Simulation summary

SevenNet-0 (machine-learned potential) predicts that Ru2CoNi [P-6m2, #187] has a formation energy per atom of 0.1 eV per atom.
RPBE predicts that WMo3Se4Te4 [P3m1] (remark: doubtful: it includes the strain energy of another functional's geometry) has a formation energy per atom of -0.3 eV per atom.
PBE predicts that rutile GeO2 [P42/mnm, #136] has a formation energy per atom of -1.6 eV per atom. Experimentally, it has a formation enthalpy of -580.1 kJ/mol (298.15 K).
PET-OMat-S (machine-learned potential) gives Cs2AgSbBr6 [P4/mmm] a formation energy per atom of -1.2 eV per atom.
r2SCAN+SOC gives TaGeSi [Fdd2, #43] (remark: doubtful: it includes the strain energy of another functional's geometry) a formation energy per atom of -0.2 eV per atom.
PBEsol predicts that KNaO8I2 [R-3m, #166] (remark: doubtful) has a formation energy per atom of -0.7 eV per atom.
PET-OMAD-S (machine-learned potential) gives W4PBr [P4mm, #99] (remark: doubtful: it includes the strain energy of another functional's geometry) a formation energy per atom of 0.1 eV per atom.
r2SCAN predicts that monoclinic Cu2GeS3 has a formation energy per atom of -0.4 eV per atom. In the lab, Cu2GeS3 (Cc) shows a formation enthalpy of -226 kJ/mol, or -0.39 eV/atom (298 K, EMF).